Simulation summary

Calculations on a neutral Te-on-S antisite in Mg3Cd3S3Te2Se (P31m) (36-atom cell, from the pure elements) with GGA-PBE yield a defect formation energy of 0.61 eV.
With GGA-PBEsol, we obtain for HfTa2NbC4 (C2/m) an elastic Debye temperature of 614.8 K.
With PW91, we obtain for the BaLi2Si(1 0 0) surface (Pmmn, No. 59) (film 7.0 angstroms in thickness) (remark: doubtful) a work function of 2.44 eV.
Calculations on the (10-10) surface of NbSiC2 (P63mc) (5.5 Å film) with LDA yield a work function of 4.22 eV.
Calculations on AlGaInScSe6 (R3, No. 146) with GGA-PBEsol yield a mean electron mass of 0.09 m_e.
With GGA-PBEsol, we obtain for the ordered Mg0.2Zn0.8O(1 1 0) surface (I4/mmm, No. 139) (film 4.3 angstroms in thickness) a surface energy of 0.79 J/m2.
With PET-OMAD-S (machine-learned potential), we obtain for a sheet of In6TeSe3S2 an energy of mixing from In3Se2S and In3Te2S as such sheets of -2.301 meV/atom.
Calculations on NbHfTe4 (P2/m, No. 10) with r2SCAN+D3(BJ) yield a volume of 28.3 Å³/atom.
Calculations on the (010) surface of Pb3Se2Te (C2/m) (20.2 Å film) with r²SCAN yield an electron affinity of 4.18 eV.
Calculations on the Al2Cu(0 1 0) surface (Cmmm, No. 65) (film 11.6 angstroms in thickness) with GGA-PBEsol yield a mean distance to the nearest neighbour of 2.634 Å, a distance between the film's outermost nuclei of 10.09 Å and a shortest distance between two atoms of 2.564 Å.
Calculations on the (001) surface of AlTaO4 (C2/m) (18.5 Å film) with GGA-PBE yield an electron affinity of 2.92 eV.
With WC, we obtain for the (0001) surface of alpha-quartz SiO2 (P3221) (5.5 Å film) (remark: doubtful: it includes the strain energy of another functional's geometry) a surface energy of 2.41 J/m2. Measurements on SiO2 (quartz, P3121) find a mean surface energy of 0.78 J/m² (powder).
With GGA-PBE, we obtain for In4N3Sb (Pmm2, No. 25) a volume of 19.6 Å³/atom.
Calculations on the (11-20) surface of CaMn2P2 (P-3m1) (3.7 Å film) with r²SCAN yield a density of states within about 0.2 eV of the Fermi level of 0.539 states/eV per atom, a spin polarisation near the Fermi level of -46.90 % and a largest spin moment on one atom of 3.208 μB.
With optB86b-vdW, we obtain for ordered K0.5Na0.5Ta0.5Nb0.5O3 (R3m, No. 160) (remark: doubtful) a hole mass (harmonic mean over directions) of 1.588 m_e.
Calculations on SnSi5C6 (Cm, No. 8) with PET-OMat-S (machine-learned potential) yield a volume of 11.3 Å³/atom.
With HSE06@PBE, we obtain for a sheet of Hf3S5Se (R3) (3 layers) an electron affinity of 4.75 eV.
Calculations on the neutral Ba vacancy in ordered Ba0.25Sr0.75 (Fm-3m, No. 225) (calculated in a cell of 32 atoms) with r²SCAN yield a mean outward shift of the defect site's first shell of neighbours of -0.196 Å and a largest shift of a host atom of 0.196 Å.
Calculations on a neutral O vacancy (next to 2 Ge) in GeSiN2O (Cm) (30-atom cell, from the pure elements) with LDA (remark: doubtful) yield a defect formation energy of 3.61 eV.
Calculations on the (110) surface of Fe2CoCu (Pmmm) (8.3 Å film) with GGA-PBE yield a surface energy of 1.98 J/m2.
With r²SCAN, we obtain for the TiSiGe(0 0 1) surface (P2/c, No. 13) (film 12.0 angstroms in thickness) a surface energy of 1.70 J/m2.
Calculations on Mo2BiAgO8 (I-4, No. 82) with GGA-PBE yield an energy of formation of -1.63 eV/atom.
Calculations on the (001) surface of α-CsReO4 (I41/amd) (11.0 Å film) with r²SCAN yield an electron affinity of 3.20 eV.
Calculations on the (010) surface of Hf4ZrN5 (Immm) (4.5 Å film) with GGA-PBE yield a work function of 2.82 eV.
With rSCAN, we obtain for V2BiLuO8 (I-4, No. 82) (remark: doubtful: it includes the strain energy of another functional's geometry) an energy of mixing from BiVO4 and LuVO4 in the I41/a structure of 7.531 meV/atom.
With GGA-PBE, we obtain for the ReP3(0 0 1) surface (Pnma, No. 62) (film 7.8 angstroms in thickness) a work function of 4.77 eV.
With GGA-PBEsol, we obtain for the HfSiO(1 0 0) surface (P4/nmm, No. 129) (film 8.2 angstroms in thickness) a work function of 4.33 eV.
With GGA-PBE, we obtain for the Bi2PdPtY2(11-20) surface (R3m, No. 160) (film 7.0 angstroms in thickness) (remark: doubtful: it includes the strain energy of another functional's geometry) a surface energy of 1.06 J/m2.
Calculations on ordered Mo0.5W0.5Se2 (P-6m2, No. 187) with optB88-vdW yield a theoretical widest gap near the Fermi level of 0.776 eV and a theoretical gap between filled and empty levels of 0.776 eV. As measured, Mo0.5W0.5Se2 (monolayer, P63/mmc) has an optical gap of 1.65 eV (monolayer, 12 K, photoluminescence).
Calculations on a (110) film of Ac (~10 Å thick, outermost Ac replaced by Pb) with r²SCAN yield a work function of 4.26 eV.
Calculations on ordered Hf0.5Zr0.5N (I4_1/amd, No. 141) with GGA-PBE yield a density of states within about 0.4 eV of the Fermi level of 0.303 states/eV per atom.
With GGA-PBE, we obtain for the Co3Ge2(11-20) surface (P-6m2, No. 187) (film 7.9 angstroms in thickness) a surface energy of 1.42 J/m2.